LiCN (Pnma, orthorhombic) by HSE06 hybrid DFT -> calculated band gap 6.81 eV
RhTaO4 (I41md) by HSE06 hybrid DFT -> calculated band gap 2.74 eV
BaBiS2F (P4/nmm) by HSE06+D3 -> calculated band gap 1.27 eV
cubic pyrochlore Cd2Nb2O7 by r2SCAN+rVV10 -> calculated band gap 2.52 eV
MgGe64 (P-43m, cubic) by r2SCAN+rVV10 -> calculated band gap 0.00 eV
Y5Ru2O12 (C2/m, monoclinic) by HSE06 hybrid DFT -> calculated band gap 2.25 eV
SrZr(BO3)2 (R-3) by r2SCAN0 -> calculated band gap 7.75 eV
AgCrSe2 (R3m, rhombohedral) by HSE06 hybrid DFT -> calculated band gap 1.24 eV; vs observed: band gap 0.5 eV (ordered layered phase, single crystal, optical conductivity from reflectivity)
AgH7C5O2 (P21/c, monoclinic) by HSE06 hybrid DFT -> calculated band gap 3.91 eV
Bi2MoO6 (Aea2, orthorhombic) by an optimally tuned hybrid with spin-orbit coupling -> calculated band gap 3.71 eV; vs observed: Bi2MoO6 (orthorhombic Aurivillius, Pca21): band gap 2.56 eV (powder, UV-vis diffuse reflectance)
Dy5Si2BO13 (P21/m, monoclinic) by HSE06 hybrid DFT (remark: 4f levels left out) -> calculated band gap 6.41 eV
Cd3BeTe4 (P-43m), start: r²SCAN by GW (G0W0 from r2SCAN) -> calculated band gap 2.39 eV
Si3B (I-42d), no spin by r2SCAN meta-GGA -> calculated band gap 0.00 eV
Zn2Al3CrO8 (R-3m, rhombohedral) by HSE06 hybrid DFT -> calculated band gap 5.19 eV
Sr24Nb15SbO64 (R3m, rhombohedral) by HSE06 hybrid DFT -> calculated band gap 5.53 eV
Ba2SiS4 (Pnma) by r2SCAN meta-GGA -> calculated band gap 3.56 eV
La11CuIn8Ga12O48 (P1, triclinic) by r2SCANh -> calculated band gap 1.63 eV
Cu2Al2TeS3 (C2, monoclinic) by r2SCAN meta-GGA -> calculated band gap 1.62 eV
Hg8Zn7CrO16 (R-3m, rhombohedral) by r2SCANh -> calculated band gap 0.00 eV
Ag3VS4 (P-43m) by r2SCAN+rVV10 -> calculated band gap 0.89 eV
Lu15InO16Se8 (Cm, monoclinic) by r2SCANh -> calculated band gap 2.48 eV
Ba7ScTa16O48 (P-31m) by r2SCANh -> calculated band gap 1.15 eV
KBiS2 (R-3m) by HSE06 hybrid DFT -> calculated band gap 2.12 eV; vs observed: band gap 1.55 eV (powder, diffuse reflectance)
Ru63Sn (Fmm2) by r2SCAN meta-GGA -> calculated band gap 0.00 eV